{"compound": "HfZr2TiO8", "space_group": "I-4", "system": "neutral Zr vacancy (8-fold site), 24-atom cell, from the pure elements", "method": "MACE-MPA-0+D3(BJ) (machine-learned potential)", "formation enthalpy [eV]": 16.07}
{"compound": "CdHgZn2S4", "space_group": "P3m1", "method": "PET-OMat-S (machine-learned potential)", "B0 [GPa]": 58}
{"compound": "brucite-type H2FeO2", "measured": "ordered moment 3.5 μB (for Fe, 10 K, neutron powder diffraction)", "method": "HSE06", "largest local magnetic moment (spin contribution) [μB]": 3.509}
{"compound": "HfZrN2", "space_group": "P-6m2", "system": "neutral antisite Zr on the Hf sublattice (ZrHf), biaxial ε∥ = -1.2% on (0001), 36 atoms/cell", "method": "r2SCAN", "electronic DOS in a window of about ±0.4 eV centered on the Fermi energy [states/eV per atom]": 0.245}
{"compound": "Ti2CS MAX phase (11-20) surface", "system": "thickness t = 4.7 Å", "method": "PET-OMat-S (machine-learned potential)", "surface energy [J/m^2]": 2.15}
{"compound": "Ca2ZrRuO6", "space_group": "I4/m", "method": "r2SCAN", "electronic DOS in a window of about ±0.4 eV centered on the Fermi energy [states/eV per atom]": 0.235, "near-EF spin polarization [%]": -99.49, "largest local magnetic moment (spin contribution) [μB]": 1.121}
{"compound": "CuAu-I ordered InGaAs2", "system": "Zn on the Ga site (ZnGa), sublattice concentration 1/8", "method": "revPBE+D3(BJ)", "remark": "doubtful: it includes the strain energy of another functional's geometry", "substitutional energy [eV]": 0.67}
{"compound": "PtPdCo2", "space_group": "Pmmm", "method": "EAM (force field)", "V/N [Å^3/atom]": 13.0}
{"compound": "Ti3Co3SiGe2", "space_group": "P-6", "method": "r2SCAN", "magnetic moment per atom [μB/atom]": 0.17}
{"compound": "β-Si3N4", "system": "C on the N site (CN) (site 1 of 2), sublattice concentration 1/16", "method": "PBEsol", "substitutional energy [eV]": 3.82}
{"compound": "Au5Sb", "space_group": "R32", "system": "Ge substituting for Sb, 1 in 4", "method": "LDA", "remark": "doubtful", "electronic DOS in a window of about ±0.4 eV centered on the Fermi energy [states/eV per atom]": 0.291}
{"compound": "BN", "space_group": "Fmm2", "system": "ultrathin sheet, 1-layer-thick film", "measured": "BN (hexagonal, P63/mmc): band gap 5.9 eV (monolayer, 298 K, approximate value)", "method": "non-SCC DFTB+LJ (tight binding)", "calculated band gap [eV]": 3.94}
{"compound": "Sc2CuAl", "space_group": "Fm-3m", "method": "LDA", "calculated band gap [eV]": 0.00}
{"compound": "RhPb2", "space_group": "I4/mcm", "system": "(101) surface, 11.2 Å film", "method": "PBE", "workfunction [eV]": 3.98}
{"compound": "InGaN2 (010) surface", "space_group": "Pmc2_1", "system": "thickness t = 17.5 Å", "method": "PBE", "remark": "doubtful: it includes the strain energy of another functional's geometry", "surface energy [J/m^2]": 1.42}
{"compound": "SnSiO4 (100) surface", "space_group": "P-42_1m", "system": "thickness t = 6.7 Å", "method": "PBE", "ionization potential (IP) [eV]": 7.46}
{"compound": "Sc2Ge2S5", "space_group": "P-3m1", "system": "ultrathin sheet, layer count 2", "method": "LDA", "calculated band gap [eV]": 0.91}
{"compound": "PtPd2Ni3Si3 (010) surface", "space_group": "Amm2", "system": "thickness t = 5.2 Å", "method": "PBEsol", "surface energy [J/m^2]": 2.00}
{"compound": "WN (10-10) surface", "space_group": "P6_3mc", "system": "thickness t = 10.0 Å", "method": "PBEsol", "surface energy [J/m^2]": 1.37}
{"compound": "B3 AlSb (110) surface", "system": "thickness t = 8.7 Å", "method": "TPSS", "remark": "doubtful: it includes the strain energy of another functional's geometry", "surface energy [J/m^2]": 0.54}
{"compound": "BaHgPb", "space_group": "C2/m", "method": "PBE", "electronic DOS in a window of about ±0.4 eV centered on the Fermi energy [states/eV per atom]": 0.330}
{"compound": "NiAs-type CrSb", "space_group": "P6_3/mmc", "measured": "volume 19.88 Å³/atom (diffraction)", "method": "LDA", "V/N [Å^3/atom]": 18.9}
{"compound": "NaLiAg2Cl4", "space_group": "Pmm2", "method": "PBEsol", "ΔHf [eV atom⁻¹]": -1.13}
{"compound": "wurtzite CuCl (10-10) surface", "space_group": "P6_3mc", "system": "thickness t = 16.6 Å", "method": "MACE-MPA-0 (machine-learned potential)", "surface energy [J/m^2]": -0.10}
{"compound": "Fe2Ni3", "space_group": "R-3m", "system": "neutral Ni vacancy (VNi) (next to 12 Ni), 35-atom simulation cell, Ni-rich chemical potentials", "method": "PBE", "formation enthalpy [eV]": 1.55}
{"compound": "ZnO", "space_group": "P42/mnm", "measured": "ZnO (phase not stated): band gap 3.37 eV (direct, bulk, approximate)", "method": "r2SCAN", "calculated band gap [eV]": 1.14}
{"compound": "TaVWSi6 (110) surface", "space_group": "I4mm", "system": "thickness t = 6.8 Å", "method": "BLYP", "remark": "doubtful: it includes the strain energy of another functional's geometry", "surface energy [J/m^2]": 1.54}
{"compound": "In2AlN3", "system": "(100)-oriented film, thickness t ≈ 10 Å (ordered-cell indices), Sb substitution at the outermost In sites", "method": "PBE", "conduction band minimum below the vacuum level [eV]": 3.12}
{"compound": "Si3GeO8", "space_group": "P3m1", "method": "LDA", "remark": "doubtful: the cell and its end members may not have kept one structure", "E_mix (ref. SiO2 and GeO2, both P63/mmc) [meV per atom]": 13.67}
{"compound": "In4AlP3As2", "space_group": "R3m", "method": "PET-OMat-S (machine-learned potential)", "remark": "without LO-TO splitting", "highest optical phonon frequency at Γ [cm^-1]": 359}
{"compound": "InAlP2", "space_group": "P3m1", "method": "PBEsol", "ΔHf [eV atom⁻¹]": -0.37}
{"compound": "pyrite FeS2", "space_group": "Pa-3", "system": "(001) surface, 7.9 Å film", "method": "LDA", "remark": "doubtful", "surface energy [J/m^2]": 1.60}